Calculated properties

Task: estimate the PET-MAD-S 1.6 (machine-learned potential) result for Ga4 Sc3 Si2 [P-62m, hexagonal] (remark: without LO-TO splitting).
Answer: maximum zone-center phonon frequency (no LO-TO splitting) 289 cm⁻¹

Q: What does PET-MAD-S 1.6 (machine-learned potential) give for ordered Cd0.8Zn0.2Se0.2Te0.8 [I-4m2, tetragonal] ((001)-plane biaxial strain: -1.5%) (remark: without LO-TO splitting)?
A: The maximum zone-center phonon frequency (no LO-TO splitting) is 190 cm⁻¹.

Task: estimate the PBEsol result for Hf1 N3 Nb1 Zr1 [P-6m2, hexagonal] (remark: without LO-TO splitting).
Answer: maximum zone-center phonon frequency (no LO-TO splitting) 652 cm⁻¹

Q: What does HSE06 give for Cd1 Cs1 Na1 S4 Sn1 [I-4, tetragonal] (remark: without LO-TO splitting)?
A: The maximum zone-center phonon frequency (no LO-TO splitting) is 353 cm⁻¹.

Q: What does HSE06 give for Ag1 Cu3 Mg1 Sn1 [R3m, rhombohedral] (remark: without LO-TO splitting)?
A: The maximum zone-center phonon frequency (no LO-TO splitting) is 279 cm⁻¹.

When unstrained SrO (Fm-3m) is measured, the highest zone-centre phonon is 224.2 cm⁻¹ (TO mode).
Task: estimate the LDA result for rocksalt strontia ((001)-plane biaxial strain: +0.8%) (remark: without LO-TO splitting).
Answer: maximum zone-center phonon frequency (no LO-TO splitting) 232 cm⁻¹

Q: What does r2SCAN give for Cu2ZnSiSe2Te2 [Fmm2] (+1% uniaxial strain along [001]) (remark: without LO-TO splitting)?
A: The maximum zone-center phonon frequency (no LO-TO splitting) is 371 cm⁻¹.

Task: estimate the PBEsol result for ordered In0.5Ga0.5P0.5As0.5 [P3m1, trigonal] ((10-10)-plane biaxial strain: +1.6%) (remark: without LO-TO splitting).
Answer: maximum zone-center phonon frequency (no LO-TO splitting) 341 cm⁻¹

Measurements on NiMoO4 (P2/c) find a highest zone-centre phonon of 852 cm⁻¹ (polycrystal, 295 K, Raman spectroscopy).
Task: estimate the PET-OMat-S (machine-learned potential) result for wolframite-type nickel molybdate (remark: not the ground state; without LO-TO splitting).
Answer: maximum zone-center phonon frequency (no LO-TO splitting) 803 cm⁻¹

Q: What does SevenNet-0 (machine-learned potential) give for Co3 N1 Pt1 [Pm-3m, cubic] (remark: without LO-TO splitting)?
A: The maximum zone-center phonon frequency (no LO-TO splitting) is 370 cm⁻¹.

Task: estimate the r2SCAN result for cristobalite-type aluminium phosphate [I-4, tetragonal] (uniaxial strain ε = +0.75% along [100]) (remark: without LO-TO splitting).
Answer: maximum zone-center phonon frequency (no LO-TO splitting) 1127 cm⁻¹

Task: estimate the PBEsol result for As2 O2 S3 Sr2 [C2/m, monoclinic] (remark: without LO-TO splitting).
Answer: maximum zone-center phonon frequency (no LO-TO splitting) 699 cm⁻¹

Q: What does HSE06 give for Y2Ni2Ga [Immm] (+1.5% biaxial strain in the (001) plane, other dimensions held) (remark: without LO-TO splitting)?
A: The maximum zone-center phonon frequency (no LO-TO splitting) is 181 cm⁻¹.

Task: estimate the BEEF-vdW result for Co1 Si1 Ti1 [P4/nmm, tetragonal] (under an applied pressure of 5 GPa) (remark: without LO-TO splitting).
Answer: maximum zone-center phonon frequency (no LO-TO splitting) 433 cm⁻¹

Q: What does HSE06 give for CaYPt2 [P4/mmm] (+1.5% uniaxial strain along [001], other dimensions held) (remark: without LO-TO splitting)?
A: The maximum zone-center phonon frequency (no LO-TO splitting) is 220 cm⁻¹.

Task: estimate the PET-MAD-S 1.6 (machine-learned potential) result for NbPt [Amm2] (+0.5% uniaxial strain along [001]) (remark: without LO-TO splitting).
Answer: maximum zone-center phonon frequency (no LO-TO splitting) 214 cm⁻¹